First-principles data

cubic sodium monosulfide / GGA-PBEsol / longitudinal sound velocity vl (polycrystalline): 5.507 km/s / vt (polycrystal): 3.167 km/s / θD^el: 369.3 K
MgZnSe2 (P3m1) / HSE / calculated band gap: 2.75 eV
orthorhombic RbCa2Cl5 (Immm, #71), under an applied pressure of 3 GPa / r²SCAN / unit-cell parameter a: 4.071 Å / length of lattice vector b: 6.873 Å / unit cell dimension c: 14.24 Å / D_calc: 2.858 g/cm³ / mean nearest-neighbour (NN) spacing: 2.797 Å / minimum first-shell distance around Rb: 3.405 Å
tetragonal BaCo2Sn2 (I4/mmm, #139) / r²SCAN / mean atomic volume: 23.6 A^3/atom
A-type Y2O3 (P-3m1) / r2SCAN+D3(BJ) / min. optical phonon freq. at Γ (imag. as negative): 142.7 cm-1 / mean electronic dielectric constant ε∞: 4.119 / n_avg (long-wavelength limit, mean over directions): 2.030 / extraordinary minus ordinary refractive index: -0.049; vs lab value: Y2O3 (Ia-3): electronic permittivity 3.7 (square of refractive index), refractive index 1.9 (infrared material)
hexagonal Sc3CoAl3Si2 (P-62m, #189) / r²SCAN / mean atomic volume: 16.4 A^3/atom
trigonal silver(I) dicyanamide (P3_121, #152), +3% strain applied along the [1-100] axis / mTASK / calculated band gap: 4.73 eV
tetragonal Rb2TiBr2Cl4 (I4/mmm, #139) / LDA (remark: doubtful) / hole effective mass (harmonic mean over directions): 1.302 m_0
B3 beryllium telluride / AFQMC / cohesive energy of the solid: 3.492 eV/atom; vs lab value: cohesive energy 661 kJ/mol (heats of formation)
NbW3TiC5 (P3m1) / GGA-PBEsol / E_f: -0.23 eV/atom
tetragonal Mn3Pt2 (P4/mmm, #123), +2% strain applied along the [100] axis / r²SCAN (remark: not the ground state; doubtful; without LO-TO splitting) / highest-frequency Γ mode without LO–TO splitting: 258 cm-1
cubic CoAlSi (F-43m, #216) / LDA / mean atomic volume: 13.2 A^3/atom
β-gallium sesquiselenide / PET-OMat-S (machine-learned potential) / mean atomic volume: 26.2 A^3/atom; vs lab value: volume 24.56 Å³/atom (diffraction)
HfSnS4 (P2/m) / rVV10 / mean atomic volume: 23.4 A^3/atom
NaBaLaBr6 (P3) / GAM / mean electronic dielectric constant ε∞: 4.051 / n_avg (long-wavelength limit, mean over directions): 2.013 / extraordinary minus ordinary refractive index: 0.074
InB3P2As2 (P3m1) / rev-vdW-DF2 / E_f: -0.11 eV/atom
α-ThSi2-type lanthanum disilicide (I4_1/amd, #141) / MACE-MPA-0 (machine-learned potential) / E_f: -0.68 eV/atom; vs lab value: formation enthalpy -44.4 kcal/mol (298 K)
tetragonal Ba2Ag (I4/mmm, #139) / r²SCAN / mean atomic volume: 43.7 A^3/atom
trigonal Mn6N (P-31m, #162), (0001)-plane biaxial strain: +1.6% / WC / mean density of states in a window of roughly ±0.2 eV centred on EF: 1.093 states/eV per atom
Sc2SeS2 (Fdd2) / GGA-PBEsol / mean atomic volume: 21.4 A^3/atom
triclinic Ag2TaAsO6 (P-1, #2), with the lattice vectors of Ag2VAsO6 / GGA-PBEsol / low-frequency dielectric constant: 15.7
tetragonal ZrNi6Al (P4/mmm, #123), (110)-plane biaxial strain: -3% / HSE / mean density of states in a window of roughly ±0.2 eV centred on EF: 0.410 states/eV per atom / strain energy Es: 22.83 meV per atom / ⟨σ∥⟩ (tension positive): -10.47 GPa
CaMgSi2N4 (I-4) / SevenNet-0 (machine-learned potential) / min. optical phonon freq. at Γ (imag. as negative): 172.9 cm-1
PtNiCuAl3 (P3m1), +2.4% uniaxial strain along [1-100] / GGA-PBEsol (remark: doubtful) / strain energy Es: 2.186 meV per atom
orthorhombic MgSiPSb (I2_12_12_1, #24), with the lattice vectors of MgSiPAs / HSE / mean nearest-neighbour (NN) spacing: 2.337 Å / average nearest-neighbor distance at the 4-coordinate Sb site: 2.567 Å
orthorhombic Ti3NbN2 (Imm2, #44) / r²SCAN / D_calc: 5.690 g/cm³ / mean nearest-neighbour (NN) spacing: 2.048 Å / unit-cell parameter a: 4.089 Å / length of lattice vector b: 4.296 Å / unit cell dimension c: 8.790 Å / average nearest-neighbor distance at the 3-coordinate Nb site: 2.138 Å
hexagonal Ta4V3 (P6/mmm, #191) / WC / mean density of states in a window of roughly ±0.4 eV centred on EF: 1.066 states/eV per atom
orthorhombic TaMo (Amm2, #38) / r²SCAN / D_calc: 13.80 g/cm³ / mean nearest-neighbour (NN) spacing: 2.773 Å / unit-cell parameter a: 4.544 Å / length of lattice vector b: 6.464 Å / unit cell dimension c: 9.076 Å / average nearest-neighbor distance at the 14-coordinate Ta site: 2.973 Å
orthorhombic Mg2Hg2S3Te (Cmmm, #65) / r²SCAN / min. optical phonon freq. at Γ (imag. as negative): -46.66 cm-1
monoclinic KMgCuS2 (P2/c, #13), [001], [010] shear strain component = +1.5% / DD-RSH-CAM / calculated band gap: 4.89 eV
rhombohedral Na2Li2BaP2 (R-3m, #166) / SG4 / Hill-averaged shear modulus GH: 26.84 GPa / isotropic Young's modulus in the Voigt–Reuss–Hill (VRH) scheme: 64.37 GPa / elastic stiffness c11: 78.87 GPa / elastic stiffness c12: 17.59 GPa / elastic stiffness c13: 17.53 GPa
rhombohedral Ti2Pt2GeSi (R3m, #160) / MACE-MPA-0 (machine-learned potential) / Hill-averaged shear modulus GH: 57.84 GPa / isotropic Young's modulus in the Voigt–Reuss–Hill (VRH) scheme: 155.8 GPa / elastic stiffness c11: 251.1 GPa / elastic stiffness c12: 132.9 GPa / elastic stiffness c13: 124.4 GPa / elastic stiffness c33: 260.9 GPa